{"formula": "YAuGe", "sg": "P63mc", "xc": "hybrid DFT (HSE06)", "volume [Å³/atom]": 20.8, "experiment": "volume = 20.52 Å³/atom (diffraction)"}
{"formula": "intermetallic Re2CoAl3", "sg": "P4/mmm", "xc": "DFT (PBEsol)", "density of states within about 0.2 eV of the Fermi level [states/eV per atom]": 0.783}
{"formula": "Sr2CN2F2", "sg": "P-3m1", "xc": "SevenNet-l3i5 (machine-learned potential)", "volume [Å³/atom]": 17.4}
{"formula": "iron(II) sulfide", "sg": "P6_3/mmc", "xc": "DFT (r2SCAN)", "remark": "without LO-TO splitting", "highest zone-center phonon [cm-1]": 358}
{"formula": "intermetallic V2Ag3Au5", "sg": "Amm2", "xc": "BEEF-vdW", "remark": "doubtful: the cell and its end members may not have kept one structure", "energy of mixing from VAu4 and VAg4 in the I4/mmm structure [meV/atom]": -14.63}
{"formula": "rock-salt calcium oxide", "sg": "Fm-3m", "case": "at 8 GPa", "xc": "DFT (r2SCAN)", "remark": "without LO-TO splitting", "highest zone-center phonon [cm-1]": 327, "experiment": "CaO (Fm-3m) at ambient pressure: highest zone-centre phonon = 295 cm⁻¹ (infrared dielectric response)"}
{"formula": "Sr3BAsO3", "sg": "P6_3/mmc", "xc": "SevenNet-l3i5 (machine-learned potential)", "volume [Å³/atom]": 20.1}
{"formula": "AgAl2O3Br", "sg": "Cm", "xc": "HSE12", "computed band gap [eV]": 2.34}